First-principles data

Formula	Space group	Theory	Remark	Volume [Å³/atom]	experiment
tetragonal Al5 Ir4 Rh1	P4/mmm	DFT (r2SCAN)	-	13.4	-
GeSbTe3	P21/m	rev-vdW-DF2	-	30.4	-
Au8CuSn2	C2/m	PET-OMat-S (machine-learned potential)	-	19.3	-
Cd4Hg2Se5Te	Cm	DFT (r2SCAN)	-	30.1	-
monoclinic Ag2 Al1 Ga1 Se4	Pc	DFT (PBEsol)	-	24.2	-
rhombohedral Ca1 Ga1 Rh1 Sr1	R3m	DFT (r2SCAN)	-	30.7	-
trigonal C1 N1 P2 Ti4	P3̄m1	PET-OMAD-S (machine-learned potential)	-	12.0	-
Ca3Cu7ZnAg	R-3m	DFT (r2SCAN)	-	16.6	-
tetragonal Bi1 Dy1 O8 V2	I4̄m2	DFT (r2SCAN)	-	13.9	-
4H-ZnS	-	MACE-MPA-0 (machine-learned potential)	-	20.2	volume 19.81 Å³/atom (4-layer polytype, diffraction)
tetragonal Ca1 P1 Pd2 Si1	I4mm	PET-OMAD-S (machine-learned potential)	-	16.6	-
tetragonal Fe4 Ru1 Zr5	P4/mmm	DFT (PBEsol)	-	15.6	-
BaPdAs	P-6m2	DFT (r2SCAN)	-	26.2	-
cubic Al1 Ca6 Fe1 O2	Fm3̄m	DFT (r2SCAN)	-	22.4	-
cubic Ga4 Mg3 Sc8 Zn1	Pm3̄m	DFT (r2SCAN)	-	19.8	-
rhombohedral Ca2 In4 O9 Sr1	R32	hybrid DFT (HSE06)	-	14.1	-
triclinic Cl4 N6 S1 Se3 V2	P1	rev-vdW-DF2	-	19.0	-
orthorhombic Fe6 Ga4 Ge5 Si3	Amm2	DFT (PBEsol)	-	13.0	-
tetragonal Nb3 Ta2 Zr1	P4/mmm	DFT (PBEsol)	-	18.3	-
tetragonal Br1 Cl4 Cs2 Ge1 I1	I4mm	DFT (r2SCAN)	-	33.7	-
hexagonal Mg1 Mn2 Se6 Zn3	P6̄2m	DFT (PBEsol)	-	22.6	-
CePtZn	Pnma	DFT (PBEsol)	-	19.4	-
monoclinic Cu1 Hg1 O2	C2/m	DFT (r2SCAN)	doubtful	13.8	-
PrCrO4	I41/amd	PET-OMat-S (machine-learned potential)	-	15.0	volume 14.45 Å³/atom (diffraction)